First-principles data

With r²SCAN+rVV10, we obtain for Pd2RbI4 (Pmmm) a net magnetization of 0.0 μ_B/atom.
With RPBE against the same mixture, we obtain for ZnBiO2Cl (P4mm) (compare: mixture) a RPBE reaction energy for formation from the competing phases of 7 meV per atom.
Calculations on BaNaAs (P63/mmc) with HSE06 yield a calculated band gap E_g of 1.1 eV.
With r2SCAN, we obtain for Fe4Li5Na3O12 (C2) (element: Fe) a span of ⁵⁷Fe chemical isomer shifts among the iron sites of 0.63 mm/s and a QS of ⁵⁷Fe of 0.57 mm/s.
With PBE, we obtain for L10 ZnPt (P4/mmm) a cell volume per atom of 15 Å³/atom. Experimentally, it has a volume of 14.40 Å³/atom (diffraction).
With PBE, we obtain for PbSO4 (P-3m1) a calculated density of 5.13 g/cm^3 and a cohesive energy of 4.42 eV atom⁻¹. When PbSO4 (Pnma) is measured, the cohesive energy is 2390.4 kJ/mol (298 K). When PbSO4 (anglesite, Pnma) is measured, the density is 6.323 g/cm³.
Calculations on Cs2SiCl6 (Fm-3m) with HSE06 yield a calculated band gap E_g of 4.6 eV.
With r²SCAN+rVV10, we obtain for Sr4OsO6Cl (P4/mmm) a calculated density of 5.07 g/cm^3 and a cohesive energy of 5.31 eV atom⁻¹.
Calculations on WCrO3F3 (P1) with r²SCAN+U yield a calculated band gap E_g of 2.9 eV.
Calculations on Ce2MgSn4Bi (I4/mmm) with r2SCAN yield an E_form of -0.5 eV atom⁻¹.
With r²SCAN+rVV10, we obtain for AlNaKF5 (P4/mmm) a cell volume per atom of 14 Å³/atom.
Calculations on Fe4NiS4 (Cmcm) with r²SCAN+rVV10 yield a calculated band gap E_g of 0.0 eV.
With r2SCAN, we obtain for IrOsLuB2 (C2/c) a shear modulus μ of 47 GPa and an E-modulus of 132 GPa.
With r²SCAN+U, we obtain for Al2VO8P (P3221) a B_0 of 24 GPa.
With r²SCAN+U, we obtain for MoZrI2Cl5 (P2/c) a net magnetization of 0.0 μ_B/atom.
With r2SCAN, we obtain for FeBa2P2 (Ibam) (remark: the magnetic order is undecided) a net magnetization of 0.0 μ_B/atom.
With r²SCAN+U, we obtain for Ba2FeWO6 (P4mm) a calculated band gap E_g of 1.4 eV.
With PBE, we obtain for MoRbCsO4 (P63mc) a calculated density of 3.48 g/cm^3 and a cohesive energy of 5.01 eV atom⁻¹.
With r²SCAN+rVV10, we obtain for RbLaSe2 (R-3m) a cell volume per atom of 34 Å³/atom. In experiments on RbLaSe2 (R-3m), the volume is 33.60 Å³/atom (153 K, diffraction).
Calculations on RhO2H (Pmn21) with r²SCAN+D4 yield a net magnetization of 0.0 μ_B/atom.
Calculations on Ca(OH)Br·H2O (Pmm2) with r²SCAN+D3 yield an E_form of -1.7 eV atom⁻¹.
With HSE06, we obtain for V2Cs3O5F4 (P1) a calculated minimum direct energy gap of 3.94 eV.
Calculations on Th2N2S (P-3m1) with HSE06 yield a calculated minimum direct energy gap of 2.60 eV.
Calculations on NaAlS2 (I4/mcm) with r²SCANh yield a cell volume per atom of 20 Å³/atom.